Within optPBE-vdW, chalcopyrite-type ZnSnSb2 (+2.4% biaxial strain in the (001) plane) is found to have a lowest optical phonon frequency at Γ (imaginary shown as negative) of 40.78 cm⁻¹.

monoclinic Hf4S5Te3 (space group Pm, monoclinic) (+0.8% uniaxial strain along [100]) was studied in r2SCAN+D3(BJ), where its lowest optical phonon frequency at Γ (imaginary shown as negative) equals 17.31 cm⁻¹.

Within r²SCAN, orthorhombic SrIrO3 (space group Imma, orthorhombic) is found to have a lowest optical phonon frequency at Γ (imaginary shown as negative) of 86.27 cm⁻¹.

Within r²SCAN, tetragonal TiSiC2 (space group P-4m2, tetragonal) (+2.4% uniaxial strain along [100]) is found to have a lowest optical phonon frequency at Γ (imaginary shown as negative) of 274.2 cm⁻¹, a κ_l,avg (300 K) of 97.55 W m-1 K-1, a κ_ph(300 K) perpendicular to the c axis of 112.7 W m-1 K-1, a phonon thermal conductivity along the c-axis at 300 K of 67.28 W m-1 K-1 and an average lattice thermal conductivity of the isotopically pure crystal at 300 K of 107.9 W m-1 K-1.

tetragonal Ti4GaGe (space group P4/mmm, tetragonal) was studied in MACE-MPA-0 (machine-learned potential), where its lowest optical phonon frequency at Γ (imaginary shown as negative) equals 125.1 cm⁻¹.

Within GGA-PBEsol, cubic TiSiO4 (space group F-43m, cubic) is found to have a lowest optical phonon frequency at Γ (imaginary shown as negative) of 25.13 cm⁻¹, a relative permittivity ε_r (electronic contribution, averaged over directions) of 2.597, a static refractive index n(0) averaged over directions of 1.612 and an extraordinary minus ordinary refractive index of 0.000.

β-Ga2Se3 (space group Cc) (+1.6% biaxial strain in the (001) plane, other dimensions held) was studied in r²SCAN, where its lowest optical phonon frequency at Γ (imaginary shown as negative) equals 55.27 cm⁻¹, its relative permittivity ε_r (electronic contribution, averaged over directions) equals 6.810 and its static refractive index n(0) averaged over directions equals 2.610. Experimentally, unstrained Ga2Se3 (F-43m) has a refractive index of 2.7 (Wemple-DiDomenico fit to the index from reflectance below the gap). Experimentally, unstrained Ga2Se3 (phase not stated) has an electronic permittivity of 8.9.

Within HSE06+D3, trigonal As2Se3 (space group P-3m1, trigonal) (+2.4% biaxial strain in the (0001) plane) is found to have a lowest optical phonon frequency at Γ (imaginary shown as negative) of -64.42 cm⁻¹.

Within GGA-PBEsol, tetragonal Rh3CuIn4 (space group P4/mmm, tetragonal) is found to have a lowest optical phonon frequency at Γ (imaginary shown as negative) of 59.62 cm⁻¹.

Within MACE-MPA-0 (machine-learned potential), cubic MgRhPdZn (space group F-43m, cubic) is found to have a lowest optical phonon frequency at Γ (imaginary shown as negative) of 144.8 cm⁻¹.

Within PET-OMat-S (machine-learned potential), tetragonal NbCu4 (space group I4/m, tetragonal) is found to have a lowest optical phonon frequency at Γ (imaginary shown as negative) of 121.7 cm⁻¹.

CuHg2BSe2S2 (space group Pmn21) was studied in r²SCAN, where its lowest optical phonon frequency at Γ (imaginary shown as negative) equals 20.01 cm⁻¹.